| crystal | symmetry | case | method | remark | result | experiment |
|---|---|---|---|---|---|---|
| alpha-Sc | - | - | DFT (PBE) | - | lattice constant a 3.321 Å; lattice constant c 5.162 Å; density 3.029 g/cm³; mean distance to the nearest neighbour 3.215 Å; mean distance from Sc to its 12 nearest neighbours 3.268 Å | a = 3.309, c = 5.273 Å (α, hcp), density = 3.016 g/cm³ (hcp, 298 K, macroscopic) |
| MoWGe2Si2 | Cmmm, orthorhombic | (1+1) SL | DFT (r2SCAN) | - | density 9.364 g/cm³; mean distance to the nearest neighbour 2.621 Å; lattice constant a 4.620 Å; lattice constant b 7.992 Å; lattice constant c 4.623 Å; mean distance from W to its 10 nearest neighbours 2.665 Å | - |
| RuCoZnSi | F-43m | - | DFT (PBE) | - | density of states within about 0.4 eV of the Fermi level 0.440 states/eV per atom | - |
| SnTiSe4 | I-4, tetragonal | - | SevenNet-0+D3(BJ) (machine-learned potential) | doubtful: it relaxed to a cell whose proportions differ from the given one's by over 8% | shear modulus (Hill average) 10.48 GPa; Young's modulus (Hill average) 28.05 GPa; elastic constant C11 39.12 GPa; elastic constant C12 24.37 GPa; elastic constant C13 23.44 GPa; elastic constant C33 38.71 GPa | - |
| Mn6AgZnCN | P4/mmm, tetragonal | (2+2) SL | DFT (PBEsol) | - | density 7.952 g/cm³; mean distance to the nearest neighbour 2.049 Å; lattice constant a 3.790 Å; lattice constant c 15.38 Å; mean distance from N to its 6 nearest neighbours 1.904 Å; mean distance from C to its 6 nearest neighbours 1.911 Å | - |
| hexagonal close-packed Os | - | - | DFT (PBEsol) | - | volume 13.9 Å³ per atom | volume = 13.99 Å³/atom (diffraction) |
| FePtNi2 | Pmm2, orthorhombic | - | DFT (PBEsol) | - | density of states within about 0.4 eV of the Fermi level 0.964 states/eV per atom; spin polarisation near the Fermi level -52.53 %; largest spin moment on one atom 2.977 μB | - |
| AgNbO3 | R-3c | - | LAK | - | electron effective mass 0.47 electron masses | - |
| BiSbSe3 | - | ultrathin sheet | r²SCAN+rVV10 | doubtful | electron affinity 4.86 eV | - |
| In2AlGaN4 | Pm, monoclinic | (2+2) SL | DFT (PBEsol) | - | mean distance from Al to its 4 nearest neighbours 1.935 Å; mean distance from Ga to its 4 nearest neighbours 1.979 Å | - |
| MgCd3Se2S2 | Cmm2, orthorhombic | (1+1) SL | GLLB-SC | - | hole mass (harmonic mean over directions) 0.509 m_e | - |
| HfSeTe | - | sheet, two layers, turned 180°, Te over Hf | DFT (r2SCAN) | - | density of states within about 0.2 eV of the Fermi level 0.139 states/eV per atom | - |
| 2H-CuScO2 | P63/mmc | - | MACE-MPA-0 (machine-learned potential) | - | formation energy -2.51 eV per atom | - |
| SiGe | Pmma, orthorhombic | (4+4) SL | GFN1-xTB (tight binding) | - | shear modulus (Hill average) 40.18 GPa; Young's modulus (Hill average) 103.1 GPa | - |
| Ti2Te2P | - | ultrathin sheet | DFT (LDA) | - | density of states within about 0.2 eV of the Fermi level 0.482 states/eV per atom | - |
| MoS2 | - | ultrathin sheet, bilayer, 0° twist, S at the hollow site | hybrid DFT (HSE06) | doubtful | electron affinity 4.01 eV | - |